Calculated properties

8H-SiC by GLLB-SC -> calculated minimum vertical band gap 4.113 eV; vs observed: SiC (3C, F-43m): smallest direct gap 6.0 eV (298 K)
ordered MgBr₁.₅I₀.₅ (space group P3m1), at a pressure of 1 GPa by HSE06@PBE -> calculated minimum vertical band gap 4.006 eV
LaScO3 (space group P3m1), at 4 GPa by HSE06 -> calculated minimum vertical band gap 5.484 eV; vs observed: LaScO3 (Pnma) at ambient pressure: band gap 6.0 eV (onset of optical conductivity)
ordered Sn₀.₅Si₀.₅O₂ (space group Cmmm) by LDA (VWN) -> calculated minimum vertical band gap 2.104 eV